DFT results

1. fluorite-type ScH2 [Fm-3m], +1% biaxial strain in the (001) plane: PET-OMAD-S (machine-learned potential) volume 8.9 Å³ per atom [experiment: unstrained ScH2 (Fm-3m): volume = 9.12 Å³/atom (diffraction)]
2. BaTiGe [P4/nmm], -1.6% biaxial strain in the (001) plane: r²SCAN volume 32.0 Å³ per atom
3. YScIn2N4 [Cm], +1% biaxial strain in the (100) plane: LDA volume 12.6 Å³ per atom
4. Au<sub>2</sub>O<sub>3</sub>F [R-3m]: PBEsol volume 15.8 Å³ per atom
5. Cd<sub>3</sub>HgSTe<sub>3</sub> [Pm], under biaxial strain of +1% in the (100) plane: Stillinger-Weber (force field) volume 31.8 Å³ per atom
6. In<sub>2</sub>TeP [Imma]: LDA volume 25.6 Å³ per atom
7. Fe<sub>2</sub>CoNi [P4/mmm], under biaxial strain of +1% in the (001) plane: MEAM (force field) volume 11.6 Å³ per atom
8. Li2AuBi [F-43m], at 2.5 GPa: PBEsol volume 18.0 Å³ per atom [experiment: Li2AuBi (F-43m) at ambient pressure: volume = 18.38 Å³/atom (diffraction)]
9. ScInN2 [C2/m], +1.5% biaxial strain in the (001) plane: PBEsol volume 12.1 Å³ per atom
10. FeCoNi2 [Pmm2], -1% uniaxial strain along [001]: MEAM (force field) volume 11.2 Å³ per atom
11. K<sub>2</sub>TaNbO<sub>6</sub> [P4mm]: revTPSS volume 13.0 Å³ per atom
12. zinc-blende InSb [F-43m]: TPSS volume 35.9 Å³ per atom [experiment: volume = 34.12 Å³/atom (diffraction)]
13. YAgO<sub>3</sub> [P6<sub>3</sub>cm], at p = 4 GPa: PBE volume 13.6 Å³ per atom
14. SiGe<sub>5</sub> [P3m1]: GFN1-xTB (tight binding) volume 23.9 Å³ per atom
15. C<sub>2</sub>Si<sub>3</sub> [C2/m]: PET-OMat-S (machine-learned potential) volume 12.3 Å³ per atom
16. NaLuAg8Sb4 [C2/m]: PET-OMAD-S (machine-learned potential) volume 20.7 Å³ per atom
17. hexagonal diamond Si [P63/mmc]: rev-vdW-DF2 volume 20.3 Å³ per atom [experiment: Si (Fd-3m): volume = 20.02 Å³/atom (diffraction)]
18. AuCu<sub>5</sub>I<sub>6</sub> [P3m1]: MACE-MPA-0 (machine-learned potential) volume 29.1 Å³ per atom
19. MnSe [R-3m]: PBEsol volume 18.6 Å³ per atom [experiment: MnSe (P63mc): volume = 24.70 Å³/atom (diffraction)]
20. TiCo [R-3m]: LDA volume 12.6 Å³ per atom
21. In<sub>2</sub>Ga<sub>2</sub>AsSb<sub>3</sub> [Cm], under biaxial strain of +0.5% in the (001) plane: r²SCAN volume 30.5 Å³ per atom
22. CuAu-I ordered InGaAs<sub>2</sub>, under biaxial strain of -1.5% in the (001) plane: SevenNet-l3i5 (machine-learned potential) volume 26.3 Å³ per atom
23. W3MoC4 [Imm2], -1.5% uniaxial strain along [100]: PBEsol volume 10.2 Å³ per atom
24. AuCd [P63/mmc]: PBEsol volume 21.7 Å³ per atom [experiment: AuCd (Pm-3m): volume = 18.30 Å³/atom (diffraction)]